Zr2Pt2Te3Se5 (Pm) by revTPSS → DOS near E_F (about ±0.4 eV) 0.232 states/eV per atom
PbGe4SiN8 (I-4), +1.6% uniaxial strain along [001] by r2SCAN → average volume per atom 12.0 A^3/atom
Nb2TaMo (Fm-3m) by SevenNet-l3i5 (machine-learned potential) → bulk modulus 205 GPa
NbAu7 (Fm-3m) by PET-OMat-S (machine-learned potential) → lowest Γ-point phonon frequency excluding acoustic modes (imaginary reported as negative) 49.55 1/cm
Ti2SiMoC4 (P3m1), -3% biaxial strain in the (0001) plane by HSE06 → calculated E_gap 0.00 eV
TaW7 (I4/mmm) by HISS+SOC → DOS near E_F (about ±0.2 eV) 0.196 states/eV per atom
chalcopyrite cadmium germanium phosphide (I-42d), +1.6% biaxial strain in the (110) plane by HLE17 → calculated lowest direct band-gap energy E_dir 0.986 eV [measured: unstrained CdGeP2 (chalcopyrite, I-42d): band gap = 1.8 eV (298 K)]
manganese gallium selenide (I-4), +1% uniaxial strain along [001] by r2SCAN → average volume per atom 25.2 A^3/atom [measured: unstrained MnGa2Se4 (I-4): volume = 24.76 Å³/atom (diffraction)]
Cu6SnGe (P4/mmm) by LDA (remark: doubtful: it includes the strain energy of another functional's geometry) → formation energy 0.02 eV atom⁻¹
Y5ScFe2O2 (Amm2) by PBEsol (remark: doubtful) → formation energy -1.18 eV atom⁻¹
Pt3Ag5 (Cmmm) by r2SCAN → average volume per atom 16.4 A^3/atom
SrEu4Ag5 (P4/mmm), on the lattice of SrCa4Ag5 by PBEsol → net spin moment 2.84 μB per atom
Hf3GeO (Cmcm), +2.4% uniaxial strain along [100] by PBEsol (remark: doubtful: two programs disagree under PBEsol) → k (589 nm) 2.765
Pb2HgSnS4 (R-3m) by PET-OMAD-S (machine-learned potential) → average volume per atom 23.7 A^3/atom
PbAs2S4 (R-3m) by rVV10 → calculated E_gap 0.89 eV
CoHgF2 (R-3m), spins parallel by HSE06 → calculated E_gap 0.00 eV
niobium (Im-3m), -0.8% biaxial strain in the (110) plane by r2SCAN+rVV10 → average volume per atom 17.8 A^3/atom [measured: unstrained Nb (Im-3m): volume = 18.07 Å³/atom (diffraction)]
HfCuGa2 (Cmcm), at 4 GPa by r2SCAN+D3(BJ) → average volume per atom 15.0 A^3/atom
Rb2NiCl5 (I4mm) by MACE-MPA-0 (machine-learned potential) (remark: without LO-TO splitting) → highest phonon wavenumber at q = 0 (without LO–TO splitting) 322 1/cm
rubidium calcium hydride (Pm-3m), +0.8% biaxial strain in the (001) plane by HSE03 (remark: doubtful) → directional harmonic mean hole mass ⟨1/m_h*⟩⁻¹ 1.863 m0
CoPt4Ni3Si4 (Pm), +1.5% biaxial strain in the (001) plane by r2SCAN → calculated E_gap 0.00 eV
krypton (P63/mmc), at 2 GPa by LDA (VWN) → calculated E_gap 6.83 eV [measured: Kr (solid, Fm-3m) at ambient pressure: band gap = 11.7 eV (from Wannier series limit, n=2 and 3 lines, optical exciton series)]
Pb2Ti4O9F2 (C2/m), -2% biaxial strain in the (010) plane by optB88-vdW → average electron effective mass 1.71 m0
In3Al2BP6 (P3m1), at 6 GPa by r2SCAN → lattice parameter a 3.831 Å, lattice parameter c 19.11 Å, ρ_calc 4.068 g/cc, avg. NN distance r_NN 2.285 Å, smallest first-neighbour distance of boron 1.917 Å, distance from boron to the furthest atom in its first coordination sphere 1.917 Å